First-principles data

Fe4Pd5 [I4/mmm]; EAM (force field); shear modulus (Hill average) 56.21 GPa; Young's modulus (Hill average) 152.8 GPa; elastic constant C11 276.9 GPa; elastic constant C12 101.2 GPa; elastic constant C13 158.9 GPa; elastic constant C33 229.9 GPa
In3GaAs4 [Pmm2], neutral V_Ga, 32-atom supercell; HSE; calculated widest gap near the Fermi level 0.492 eV; calculated gap between filled and empty levels 0.000 eV; vs lab value: undoped In3GaAs4 (alloy, F-43m): band gap 0.57 eV (13 K, photoluminescence)